TiSb2 (I4/mcm): calculated and measured properties

Bulk modulus: calculated: GGA-PBE 89 GPa; r2SCAN+D4 97 GPa; r2SCAN+rVV10 98 GPa; r²SCAN 94 GPa | expt.: 91 GPa (CuAl2-type, resonant ultrasound spectroscopy)
Lattice constant a: calculated: GGA-PBEsol 6.638 Å; r²SCAN 6.702 Å; GGA-PBE 6.727 Å | expt.: 6.65 Å (CuAl2 type (C16))
Lattice constant c: calculated: GGA-PBE 5.797 Å; r²SCAN 5.801 Å; GGA-PBEsol 5.707 Å | expt.: 5.809 Å (Al2Cu type (C16)); 5.817 Å (CuAl2 type)
Melting point: calculated: PET-MAD, by thermodynamic integration, by a universal potential 1285 K | expt.: 1010 °C, or 1283 K (incongruent, peritectic, thermal analysis)
Volume: calculated: MACE-MPA-0 (machine-learned potential) 21.51 Å³/atom; PET-OMAD-S (machine-learned potential) 21.04 Å³/atom; r2SCAN+D4 21.42 Å³/atom; r²SCAN 21.68 Å³/atom; DFT-LDA 20.57 Å³/atom; PET-OMat-S (machine-learned potential) 21.98 Å³/atom; GGA-PBE 21.89 Å³/atom; SevenNet-l3i5 (machine-learned potential) 21.86 Å³/atom; vdW-DF2 25.01 Å³/atom; rev-vdW-DF2 21.59 Å³/atom; r2SCAN+rVV10 21.42 Å³/atom; GGA-PBEsol 20.96 Å³/atom | expt.: 21.51 Å³/atom (293 K, diffraction)